YbCu2 (Imma): theory against experiment

Volume: experiment: 18.22 Å³/atom (diffraction) | calculated: DFT-r2SCAN 17.35 Å³/atom